Computed values

GGA-PBEsol run on antifluorite Mg2Sn in #225 finished: speed of sound (longitudinal, polycrystalline) = 4.753 km s⁻¹, v_t (polycrystal) = 2.791 km s⁻¹, Θ_D (elastic) = 313.2 K [experimental value: Debye temperature = 340 K (from elastic constants, from measured elastic constants)]